Calculated properties

With r²SCAN, we obtain for ordered PbS0.5Se0.5 (P4/nmm) (-0.8% uniaxial strain along [001]) an a of 4.301 Å, a unit-cell parameter c of 12.08 Å, a theoretical density of 7.808 g/cc, a nearest-neighbor distance averaged over all atoms of 2.976 Å, a shortest Pb–neighbor distance in the first coordination shell of 2.941 Å and a largest Pb–ligand distance in the first coordination shell of 3.095 Å. With GGA-PBEsol, we obtain for TiMo2SnSe8 (C2/m) (-3% uniaxial strain along [001]) an a of 11.88 Å, a unit-cell parameter b of 6.752 Å, a unit-cell parameter c of 7.524 Å, a theoretical density of 6.258 g/cc, a nearest-neighbor distance averaged over all atoms of 2.542 Å and a shortest Sn–neighbor distance in the first coordination shell of 2.726 Å. Calculations on CrFeB4 (P-6m2) (+1% uniaxial strain along [1-100]) with GGA-PBEsol yield an a of 2.792 Å, a unit-cell parameter c of 6.922 Å, a theoretical density of 5.409 g/cc, a nearest-neighbor distance averaged over all atoms of 1.867 Å, a shortest Cr–neighbor distance in the first coordination shell of 2.120 Å and a largest Cr–ligand distance in the first coordination shell of 2.135 Å. With GGA-PBEsol, we obtain for ordered Hf0.5Zr0.25Ti0.25N (Cmmm) (at 4 GPa) an a of 6.251 Å, a unit-cell parameter b of 8.844 Å, a unit-cell parameter c of 3.133 Å, a theoretical density of 10.59 g/cc, a nearest-neighbor distance averaged over all atoms of 2.186 Å and a shortest N–neighbor distance in the first coordination shell of 2.159 Å. With GGA-PBEsol, we obtain for MnO (R-3m) an a of 3.146 Å, a unit-cell parameter c of 7.284 Å, a theoretical density of 5.662 g/cc, a nearest-neighbor distance averaged over all atoms of 2.184 Å, a shortest Mn–neighbor distance in the first coordination shell of 2.184 Å and a largest Mn–ligand distance in the first coordination shell of 2.184 Å. In the lab, it shows a = 4.45 Å (NaCl type, rhombohedrally distorted). In the lab, MnO (manganosite, Fm-3m) shows a density of 5.365 g/cm³ (from cell volume). With GGA-PBEsol, we obtain for Si3Ge2Sn (P3m1) (+1.2% biaxial strain in the (0001) plane) an a of 4.080 Å, a unit-cell parameter c of 9.848 Å, a theoretical density of 4.073 g/cc, a nearest-neighbor distance averaged over all atoms of 2.436 Å, a shortest Si–neighbor distance in the first coordination shell of 2.399 Å and a largest Si–ligand distance in the first coordination shell of 2.599 Å. Calculations on YTaO4 (P-4m2) with r²SCAN yield an a of 3.563 Å, a unit-cell parameter c of 5.383 Å, a theoretical density of 8.112 g/cc and a nearest-neighbor distance averaged over all atoms of 2.096 Å. Measurements on YTaO4 (phase not stated) find a density of 7.5 g/cm³ (Nb-activated phosphor). With r²SCAN, we obtain for ordered Mg0.2Zn0.8O (Imm2) (+2.4% uniaxial strain along [010]) an a of 3.245 Å, a unit-cell parameter b of 16.51 Å, a unit-cell parameter c of 4.444 Å, a theoretical density of 5.102 g/cc, a nearest-neighbor distance averaged over all atoms of 1.974 Å and a shortest O–neighbor distance in the first coordination shell of 1.958 Å. Calculations on InGa2As2Sb (P3m1) (+1.5% biaxial strain in the (0001) plane) with GGA-PBEsol yield an a of 4.281 Å, a unit-cell parameter c of 10.26 Å, a theoretical density of 5.363 g/cc, a nearest-neighbor distance averaged over all atoms of 2.555 Å, a shortest As–neighbor distance in the first coordination shell of 2.461 Å and a largest As–ligand distance in the first coordination shell of 2.638 Å. Calculations on TaRhCo2 (P4/mmm) with GGA-PBEsol yield an a of 3.705 Å, a unit-cell parameter c of 3.644 Å, a theoretical density of 13.34 g/cc and a nearest-neighbor distance averaged over all atoms of 2.598 Å. With LDA, we obtain for GaAl5P3Sb3 (Cm) (+1% uniaxial strain along [010]) an a of 21.11 Å, a unit-cell parameter b of 4.124 Å, a unit-cell parameter c of 7.079 Å, a theoretical density of 3.779 g/cc, a nearest-neighbor distance averaged over all atoms of 2.434 Å and a shortest P–neighbor distance in the first coordination shell of 2.355 Å. With LDA, we obtain for HfTi2N2O (I4mm) (-3% biaxial strain in the (001) plane) an a of 2.956 Å, a unit-cell parameter c of 13.11 Å, a theoretical density of 9.222 g/cc, a nearest-neighbor distance averaged over all atoms of 2.060 Å, a shortest O–neighbor distance in the first coordination shell of 2.101 Å and a largest O–ligand distance in the first coordination shell of 2.275 Å. Calculations on Y2ScAlO6 (P-6m2) (at 3 GPa) with GGA-PBEsol yield an a of 3.491 Å, a unit-cell parameter c of 11.66 Å, a theoretical density of 4.665 g/cc, a nearest-neighbor distance averaged over all atoms of 1.998 Å, a shortest Al–neighbor distance in the first coordination shell of 1.783 Å and a largest Al–ligand distance in the first coordination shell of 1.783 Å. Calculations on ordered ScGa0.5Al0.5O3 (P-6m2) (-0.8% uniaxial strain along [0001]) with GGA-PBEsol yield an a of 3.262 Å, a unit-cell parameter c of 11.52 Å, a theoretical density of 4.421 g/cc, a nearest-neighbor distance averaged over all atoms of 1.934 Å, a shortest Ga–neighbor distance in the first coordination shell of 1.884 Å and a largest Ga–ligand distance in the first coordination shell of 1.954 Å. With GGA-PBE, we obtain for theta-Ni2Si (P63/mmc) (at 10 GPa) an a of 3.862 Å, a unit-cell parameter c of 4.895 Å, a theoretical density of 7.639 g/cc, a nearest-neighbor distance averaged over all atoms of 2.302 Å and an average Si-site bond length (11 nearest neighbors) of 2.441 Å. Experimentally, Ni2Si (θ (Ni2In type), P63/mmc) at ambient pressure has a = 3.805, c = 4.89 Å. Experimentally, Ni2Si (θ, hexagonal, high-temperature, P63/mmc) at ambient pressure has a density of 7.91 g/cm³. Calculations on YInH6O6 (P-6) with GGA-PBEsol yield an a of 6.409 Å, a unit-cell parameter c of 3.294 Å, a theoretical density of 4.334 g/cc and a nearest-neighbor distance averaged over all atoms of 1.171 Å. Calculations on PtNi3Al4 (R3) with GGA-PBEsol yield an a of 6.583 Å, a unit-cell parameter c of 8.106 Å, a theoretical density of 7.846 g/cc, a nearest-neighbor distance averaged over all atoms of 2.423 Å, a shortest Ni–neighbor distance in the first coordination shell of 2.413 Å and a largest Ni–ligand distance in the first coordination shell of 2.885 Å. With PBE+U, we obtain for Co6OF11 (Amm2) an a of 9.540 Å, a unit-cell parameter b of 6.750 Å and a unit-cell parameter c of 6.598 Å. With GGA-PBEsol, we obtain for Ga2S2Te (I41md) (at 4 GPa) an a of 6.815 Å, a unit-cell parameter c of 9.759 Å, a theoretical density of 4.853 g/cc, a nearest-neighbor distance averaged over all atoms of 2.332 Å, a shortest S–neighbor distance in the first coordination shell of 2.278 Å and a largest S–ligand distance in the first coordination shell of 2.327 Å. With GGA-PBE, we obtain for LiHTa2O6 (R3) (at 5 GPa) an a of 4.853 Å, a unit-cell parameter c of 14.12 Å, a theoretical density of 8.056 g/cc, a nearest-neighbor distance averaged over all atoms of 1.751 Å, a shortest H–neighbor distance in the first coordination shell of 1.538 Å and a largest H–ligand distance in the first coordination shell of 1.538 Å. With GGA-PBE, we obtain for LiMnPO4 (Pnma) an a of 10.54 Å, a unit-cell parameter b of 6.152 Å, a unit-cell parameter c of 4.776 Å, a theoretical density of 3.366 g/cc, a nearest-neighbor distance averaged over all atoms of 1.720 Å and a minimum Mn–neighbor distance d_min of 2.142 Å. Experiment gives it a = 10.419, b = 6.088, c = 4.73 Å (150 K, four-circle X-ray diffraction, on the paper's own axes) and a density of 3.34 g/cm³ (lithiophilite). With GGA-PBE, we obtain for ScMnNiGa2 (P4/nmm) an a of 3.804 Å and a unit-cell parameter c of 10.91 Å. With GGA-PBEsol, we obtain for ordered In0.6Al0.4P (Imm2) an a of 4.034 Å, a unit-cell parameter b of 20.16 Å, a unit-cell parameter c of 5.702 Å, a theoretical density of 3.963 g/cc and a nearest-neighbor distance averaged over all atoms of 2.418 Å. Calculations on La5Si3 (I4/mcm) with GGA-PBEsol yield an a of 7.923 Å, a unit-cell parameter c of 13.56 Å, a theoretical density of 6.077 g/cc and a nearest-neighbor distance averaged over all atoms of 2.971 Å. In experiments on La5Si3 (I4/mcm), a = 7.953, c = 14.04 Å (Cr5B3 type) and the density is 5.828 g/cm³ (X-ray). Calculations on ScRuGe (P-62m) with LDA yield an a of 6.857 Å, a unit-cell parameter c of 3.410 Å, a theoretical density of 7.845 g/cc and a nearest-neighbor distance averaged over all atoms of 2.560 Å. Experiment gives it a = 6.948 Å (Guinier powder X-ray diffraction). Calculations on beta-Y2Si2O7 (+1.5% biaxial strain in the (001) plane) with GGA-PBEsol yield an a of 6.961 Å, a unit-cell parameter b of 9.100 Å, a unit-cell parameter c of 4.662 Å, a theoretical density of 3.981 g/cc, a nearest-neighbor distance averaged over all atoms of 1.749 Å and a shortest Si–neighbor distance in the first coordination shell of 1.634 Å. In the lab, Y2Si2O7 (C2/m) shows a = 6.9, b = 8.98, c = 4.72 Å (on the paper's own axes). In the lab, unstrained Y2Si2O7 (β, C2/m) shows a density of 4.02 g/cm³ (theoretical (X-ray) density). With r²SCAN, we obtain for ordered Zn0.5Hg0.5Se (P4/mmm) (at 1.5 GPa) an a of 3.907 Å, a unit-cell parameter c of 5.520 Å, a theoretical density of 8.354 g/cc, a nearest-neighbor distance averaged over all atoms of 2.760 Å and an average Zn-site bond length (6 nearest neighbors) of 2.762 Å. With GGA-PBEsol, we obtain for cubic SrVO3 (Pm-3m) (spins ferromagnetic) an a of 3.812 Å, a theoretical density of 5.591 g/cc and a nearest-neighbor distance averaged over all atoms of 2.064 Å. In experiments on SrVO3 (cubic perovskite, Pm-3m), a = 3.842 Å (powder X-ray diffraction). Calculations on AlBNP (P3m1) with rev-vdW-DF2 yield an a of 3.058 Å, a unit-cell parameter c of 12.10 Å, a theoretical density of 2.806 g/cc and a nearest-neighbor distance averaged over all atoms of 1.914 Å. With PBE+D3(BJ), we obtain for 1T-HfSe2 (P-3m1) (-4.5% biaxial strain in the (0001) plane) an a of 3.549 Å, a unit-cell parameter c of 6.178 Å, a theoretical density of 8.292 g/cc, a nearest-neighbor distance averaged over all atoms of 2.639 Å, a shortest Hf–neighbor distance in the first coordination shell of 2.639 Å and a largest Hf–ligand distance in the first coordination shell of 2.639 Å. In the lab, unstrained HfSe2 (CdI2 type, P-3m1) shows a = 3.741 Å. In the lab, unstrained HfSe2 (P-3m1) shows a density of 7.46 g/cm³. Calculations on Mg2ZnO3 (Pmmm) (at 4.5 GPa) with GGA-PBEsol yield an a of 2.971 Å, a unit-cell parameter b of 4.194 Å, a unit-cell parameter c of 8.903 Å, a theoretical density of 4.850 g/cc, a nearest-neighbor distance averaged over all atoms of 2.090 Å and a shortest O–neighbor distance in the first coordination shell of 2.070 Å. Calculations on MgCdZnO3 (P3m1) (+1% biaxial strain in the (11-20) plane) with GGA-PBEsol yield an a of 3.116 Å, a unit-cell parameter c of 7.781 Å, a theoretical density of 6.409 g/cc, a nearest-neighbor distance averaged over all atoms of 2.167 Å, a shortest O–neighbor distance in the first coordination shell of 2.123 Å and a largest O–ligand distance in the first coordination shell of 2.346 Å.